Calculated properties

We ran PBEsol on FePdSi₄ [R3̄m, #166] and found that its cell volume per atom is 14.1 Å³/atom.
When Sn₃Si₄C₅Ge₂ [Cm, #8] is calculated with PET-OMat-S (machine-learned potential) (remark: without LO-TO splitting), the highest-frequency Γ mode without LO–TO splitting is 913 cm⁻¹.
When HfSnP₂Cl₂ [Pm, #6] is calculated with PBE+D3(BJ), the enthalpy of formation is -0.76 eV atom⁻¹.
We ran MACE-MPA-0 (machine-learned potential) on TiWRu₂ [P4/mmm, #123] and found that its bulk modulus is 279 GPa.
When LuYTa2O8 [C2] (on the lattice of LaYTa2O8) is calculated with PBEsol, the isotropic aggregate VS is 2.656 km/s and the elastic-constant Debye temperature TD is 377.0 K.
When Ga₆P₂As₃Sb [Cm, #8] (+2.25% shear deformation between [100] and [010]) is calculated with PBEsol, the strain energy is 1.306 meV atom⁻¹ and the shear stress is 0.822 GPa.
When cubic Ag₂O [Pn3̄m, #224] (under biaxial strain of +1.6% in the (110) plane) is calculated with PBEsol, the strain energy is -0.183 meV atom⁻¹ and the avg. in-plane stress (+ = tension) is -0.077 GPa.
When ordered Ge₀.₅Sn₀.₅O₂ [Cmmm, #65] is calculated with PBE, the harmonic average of the effective mass of holes over crystal directions is 1.422 mₑ.
Experimentally, unstrained BaTiO3 (phase not stated) has an electron mass of 10 m_e (smallest effective mass, slightly oxygen-deficient). We ran PBE on BaTiO₃ [C222₁, #20] (under biaxial strain of +1.6% in the (001) plane) and found that its conduction-band effective mass is 0.72 mₑ.
We ran LDA on a free-standing 2D crystal of GeS (in-plane uniaxial ε = +1.6%, ⊥ shortest lattice translation, other dimensions kept constant) and found that its ionisation energy is 5.12 eV.
In the lab, unstrained CsH2PO4 (P21/m) shows a volume of 14.67 Å³/atom (diffraction). When CsH2PO4 [P21/m] (-0.75% biaxial strain in the (001) plane) is calculated with PBE, the cell volume per atom is 15.2 Å³/atom.
When ordered Ti₀.₂₅Zr₀.₇₅O₂ [P2/m, #10] (in the unit cell of TiRu₃O₈) is calculated with HSE06, the computed band gap is 4.53 eV.
When Cs₅RbI₆ [P3̄m1, #164] is calculated with PBEsol, the mass per unit volume is 3.841 g/cc, the mean nearest-neighbour (NN) spacing is 3.780 angstrom, the cell parameter a is 5.358 angstrom, the cell length c is 26.28 angstrom and the mean bond length between the I site and its 6 nearest neighbours is 3.791 angstrom.
We ran PBEsol on zinc-blende GeC ((001) plane strained biaxially by +3%, remaining dimensions unchanged) and found that its mean nearest-neighbour (NN) spacing is 2.016 angstrom, its shortest Ge–neighbor distance in the first coordination shell is 2.016 angstrom and its longest center-to-vertex distance in the Ge coordination polyhedron is 2.016 angstrom.
We ran PBE+U on Eu₃FeC₃ [P6₃/m, #176] and found that its largest local magnetic moment (spin contribution) is 6.680 μ_B.
When SnPtS₄ [C2/m, #12] is calculated with r2SCAN+rVV10, the mean bond length between the Sn site and its 6 nearest neighbours is 2.556 angstrom.
We ran PBEsol on Mg6CdZnO8 [P4/mmm] (-2% uniaxial strain along [001]) and found that its conduction-band effective mass is 0.27 mₑ.
We ran PBE+D3(BJ) on Hf₃SnS₈ [P2/m, #10] and found that its enthalpy of formation is -1.38 eV atom⁻¹.
When ordered In₀.₅Ga₀.₅Sb₀.₇₅P₀.₂₅ [R3m, #160] (under biaxial strain of -1% in the (0001) plane) is calculated with PBE, the strain energy is 1.860 meV atom⁻¹ and the avg. in-plane stress (+ = tension) is -0.915 GPa.
When Mn₂CrCo [Pmm2, #25] is calculated with PBE, the cell volume per atom is 10.8 Å³/atom.
When Ti3V2CN4 [R-3m] (+2.4% uniaxial strain along [11-20]) is calculated with GFN1-xTB (tight binding), the strain energy is 4.545 meV atom⁻¹ and the longitudinal stress in uniaxial tension (+) or compression (−) is 6.659 GPa.
When Pd₂Cu₃ [P4/mmm, #123] (+1.12% shear deformation between [110] and [001]) is calculated with EAM (force field), the strain energy is 0.360 meV atom⁻¹ and the shear stress is 0.765 GPa.
We ran PBEsol on ordered PtGe₀.₁₂₅Si₀.₈₇₅ [Cm, #8] (under biaxial strain of +0.5% in the (010) plane) and found that its DOS near EF (about ±0.4 eV) is 0.254 states/eV per atom, its strain energy is 0.592 meV atom⁻¹ and its avg. in-plane stress (+ = tension) is 1.149 GPa.
We ran BLYP on a free-standing 2D crystal of TiSSe and found that its DOS near EF (about ±0.2 eV) is 0.250 states/eV per atom.
We ran PBE on YAl₃In₂N₆ [P3m1, #156] and found that its conduction-band effective mass is 0.41 mₑ.
When Pt₂NiCu₃ [P3̄m1, #164] (under biaxial strain of -2% in the (0001) plane) is calculated with EAM (force field), the strain energy is 9.084 meV atom⁻¹ and the avg. in-plane stress (+ = tension) is -6.151 GPa.
We ran rev-vdW-DF2 on Sn3GeO4 [P21] (-1% biaxial strain in the (010) plane) and found that its cell volume per atom is 17.9 Å³/atom.
Experimentally, Ge (P63/mmc) has a = 3.986, c = 6.577 Å (nanostructure, synchrotron X-ray diffraction). Experimentally, Ge (diamond cubic, Fd-3m) has a density of 5.35 g/cm³ (given as specific gravity). When hexagonal-diamond Ge [P63/mmc] is calculated with PBEsol, the cell parameter a is 4.008 angstrom, the cell length c is 6.607 angstrom, the mass per unit volume is 5.249 g/cc, the mean nearest-neighbour (NN) spacing is 2.459 angstrom, the shortest Ge–neighbor distance in the first coordination shell is 2.459 angstrom and the longest center-to-vertex distance in the Ge coordination polyhedron is 2.472 angstrom.
When ordered Sn₀.₅Ge₀.₂₅Si₀.₂₅O₂ [Pm, #6] (under biaxial strain of +0.75% in the (001) plane) is calculated with HSE06@PBE, the computed minimum vertical band gap is 3.258 eV.
When ordered WS₁.₂₅Te₀.₇₅ [Cm, #8] (under biaxial strain of -2.4% in the (100) plane) is calculated with MACE-MPA-0+D3(BJ) (machine-learned potential), the cell volume per atom is 19.5 Å³/atom.
When Ru4Pd3 [R3] (at 10 GPa) is calculated with PBEsol, the DOS near EF (about ±0.2 eV) is 1.231 states/eV per atom.
When ordered SnS₀.₅SeTe₀.₅ [P3m1, #156] (under biaxial strain of -1% in the (0001) plane) is calculated with PBEsol+D3(BJ), the DOS near EF (about ±0.2 eV) is 0.225 states/eV per atom.